Calculated properties

Q: What does r2SCAN0 give for β-beryllium monoxide (+4.5% biaxial strain parallel to (110), zero out-of-plane strain)?
A: The calculated E<sub>gap</sub> is 9.4 eV.
When unstrained BeO (wurtzite, P63mc) is measured, the band gap is 10.6 eV.

Q: What does r2SCAN meta-GGA give for monoclinic MgPbCdCuTe<sub>4</sub> [P2/m]?
A: The ΔH<sub>f</sub> is -0.4 eV/atom.

Task: estimate the r2SCAN meta-GGA result for HfMgAl2 [P4/mmm] (on the lattice of HfZnAl2).
Answer: electron-phonon resistivity at 300 K 6 μΩ-cm

Task: estimate the DFT-LDA result for cubic Rh<sub>3</sub>Ru [Pm-3m] (at the lattice parameters of Rh<sub>3</sub>Co).
Answer: N(E) within ~0.2 eV of E<sub>F</sub> 1.151 states/eV per atom and avg. Fermi velocity v<sub>F</sub> 5.356 10⁵ m/s

Q: What does HSE06 hybrid DFT give for tetragonal CoSn<sub>2</sub> (cobalt distannide) [I4/mcm]?
A: The ΔH<sub>f</sub> is 0.2 eV/atom.

Task: estimate the MACE-MPA-0 (machine-learned potential) result for tetragonal Ga<sub>4</sub>AlP<sub>4</sub>As [I-4m2] (remark: without LO-TO splitting).
Answer: top zone-centre optical mode 423 cm⁻¹

Task: estimate the r2SCAN meta-GGA result for AuPd2In [I4/mmm].
Answer: electron-phonon resistivity at 300 K 4 μΩ-cm

Q: What does SevenNet-0 (machine-learned potential) give for trigonal SnSiC [P-3m1] (uniaxial [1-100] strain of -1.5%)?
A: The V/N is 20 Å³/atom.

Q: What does DFT (PBEsol) give for orthorhombic In<sub>4</sub>NP<sub>3</sub> [Pmm2] (remark: without LO-TO splitting)?
A: The top zone-centre optical mode is 482 cm⁻¹.

Q: What does DFT (PBEsol) give for Cs2FeCdC6N6 [Fm-3m]?
A: The V/N is 19 Å³/atom.

Q: What does MACE-MPA-0 (machine-learned potential) give for trigonal HgMg<sub>3</sub>S<sub>2</sub>Te<sub>2</sub> [P3m1]?
A: The elastic modulus C<sub>44</sub> is 12.94 GPa, the Poisson's ratio from the Hill-averaged bulk and shear moduli is 0.339, the speed of sound (longitudinal, polycrystalline) is 3.770 km/s, the polycrystalline transverse sound velocity is 1.862 km/s and the Debye temperature from elastic wave velocities is 201.7 K.

Q: What does r2SCAN meta-GGA give for InGa3As3Sb [Pm]?
A: The ΔH<sub>f</sub> is -0.3 eV/atom.

Q: What does DFT (PBEsol) give for cubic Hg<sub>3</sub>PbS<sub>4</sub> [P-43m]?
A: The electron band mass is 0.54 mₑ.

Q: What does r2SCAN meta-GGA give for trigonal SrMgAu<sub>2</sub>Si<sub>2</sub> [P-3m1] (remark: without LO-TO splitting)?
A: The top zone-centre optical mode is 275 cm⁻¹.

Task: estimate the DFT (PBEsol) result for rhombohedral Pt<sub>3</sub>In<sub>2</sub>Te<sub>2</sub> [R-3m].
Answer: elastic modulus C<sub>33</sub> 118.5 GPa, elastic modulus C<sub>44</sub> 27.86 GPa, Poisson's ratio from the Hill-averaged bulk and shear moduli 0.339, speed of sound (longitudinal, polycrystalline) 3.335 km/s, polycrystalline transverse sound velocity 1.646 km/s and Debye temperature from elastic wave velocities 199.9 K

Q: What does RS-DDH give for rhombohedral CdZn<sub>3</sub>Te<sub>4</sub> [R3m]?
A: The calculated E<sub>gap</sub> is 1.7 eV.

Task: estimate the r2SCAN meta-GGA result for orthorhombic V<sub>3</sub>Mo [Immm].
Answer: N(E) within ~0.2 eV of E<sub>F</sub> 1.245 states/eV per atom, avg. Fermi velocity v<sub>F</sub> 3.432 10⁵ m/s, direction-averaged ω<sub>p</sub> 6.034 eV and direction-averaged resistivity scaling figure of merit (ρ<sub>0λ</sub>) 5.758 10⁻¹⁶ Ω m²

Task: estimate the DFT (PBEsol) result for orthorhombic WNi<sub>2</sub> [Immm].
Answer: V/N 12 Å³/atom

Q: What does HISS give for TiMo7 [P4/mmm]?
A: The calculated E<sub>gap</sub> is 0.0 eV.

Task: estimate the PET-OMat-S (machine-learned potential) result for tetragonal ZrIrAuZn [I-4m2].
Answer: elastic modulus C<sub>44</sub> 60.55 GPa and Poisson's ratio from the Hill-averaged bulk and shear moduli 0.376

Task: estimate the DFT (PBEsol) result for tetragonal Mo<sub>2</sub>Co<sub>2</sub>PtNi [P4/mmm] (at the lattice parameters of Fe<sub>2</sub>Co<sub>2</sub>PtNi) (remark: without LO-TO splitting).
Answer: top zone-centre optical mode 308 cm⁻¹

Q: What does r2SCAN meta-GGA give for tetragonal CdS (cadmium monosulfide) [P4<sub>2</sub>/mnm] (under uniaxial strain of -3.6% in the [110] direction, other dimensions fixed)?
A: The avg. NN distance r<sub>NN</sub> is 2.486 angstrom, the shortest bond length from S to its first coordination sphere is 2.480 angstrom and the distance from S to its farthest first-shell neighbor is 2.560 angstrom.

Q: What does DFT (PBEsol) give for CaMgAl4 [F-43m]?
A: The lowest zone-centre optic mode frequency (negative when imaginary) is 154.7 cm⁻¹, the EPC constant λ is 0.518 and the electron mean free path (EMFP) at 300 K is 8.415 nm.

Q: What does DFT (PBEsol) give for tetragonal AuCuHgSiS<sub>4</sub> [I-4]?
A: The ΔH<sub>f</sub> is -0.3 eV/atom.

Q: What does HSE06 hybrid DFT give for tetragonal Rb<sub>2</sub>MnSnS<sub>4</sub> [I-42m]?
A: The V/N is 28 Å³/atom.

Q: What does SevenNet-l3i5 (machine-learned potential) give for rhombohedral Tl<sub>2</sub>SnPbBr<sub>6</sub> [R3] (remark: without LO-TO splitting)?
A: The top zone-centre optical mode is 137 cm⁻¹.

Q: What does DFT-LDA give for orthorhombic ScLaSi<sub>2</sub> [Amm2]?
A: The N(E) within ~0.2 eV of E<sub>F</sub> is 0.779 states/eV per atom and the avg. Fermi velocity v<sub>F</sub> is 2.605 10⁵ m/s.

Task: estimate the HSE06 hybrid DFT result for Bi2AsN [P4/mmm] (on the lattice of Y2AsN).
Answer: N(E) within ~0.2 eV of E<sub>F</sub> 0.193 states/eV per atom and avg. Fermi velocity v<sub>F</sub> 6.142 10⁵ m/s

Task: estimate the SOGGA result for copper(II) aluminate spinel.
Answer: N(E) within ~0.4 eV of E<sub>F</sub> 0.484 states/eV per atom, spin polarization ratio near the Fermi energy -69.48 % and largest single-site spin moment (m<sub>max</sub>) 0.638 Bohr magnetons

Q: What does MS-B86bl give for orthorhombic HfZr<sub>2</sub>WN<sub>4</sub> [Pmm2]?
A: The N(E) within ~0.2 eV of E<sub>F</sub> is 0.355 states/eV per atom.

Task: estimate the MS-PBEl result for tetragonal MoCo<sub>2</sub>Al<sub>3</sub> [P4/mmm].
Answer: V/N 13 Å³/atom

Task: estimate the GW (G₀W₀@PBE) result for trigonal MgZn<sub>7</sub>S<sub>7</sub>Se [P3m1] (at the lattice parameters of CdZn<sub>7</sub>S<sub>7</sub>Se).
Answer: calculated E<sub>g</sub>^dir 3.022 eV